Calculated properties

At the GW (G₀W₀@PBE) level, cadmium chloride (space group R-3m) shows a theoretical smallest direct gap of 5.569 eV. As measured, it has a band gap of 6.4 eV (single crystal, near-normal-incidence reflectance).
According to LDA, intermetallic Co5Ag2Cu (space group P3m1) (-2.25% biaxial strain in the (0001) plane) has a net moment of 0.96 μB per atom.
At the rev-vdW-DF2 level, SnMgS2 (tin magnesium sulfide) (space group P4mm) shows a hole mass (harmonic mean over directions) of 0.732 m_e.
At the PBEsol level, IGZO (space group R3m) (-3.6% uniaxial strain along [0001], other dimensions held) shows an energy relative to the unstrained cell of 13.48 meV/atom and a uniaxial stress, positive in tension of -10.10 GPa.